- Al1 Cu1 Pt1 in P$\bar{3}$m1: EAM (force field) volume 13.5 Å³/atom
- Mo2Cu3Ni in P-6m2, on the lattice of Mo2Ru3Ni: PBEsol (remark: without LO-TO splitting) top optical phonon 257 cm-1
- Te1 Zn1 in F$\bar{4}$3m, uniaxial [111] strain of +1.5%: LDA+SOC volume 27.4 Å³/atom; vs experimental value: unstrained Te1 Zn1 (F-43m): volume 28.22 Å³/atom (diffraction)
- Ni3PdO4 in Fmmm: PET-OMAD-S (machine-learned potential) volume 10.2 Å³/atom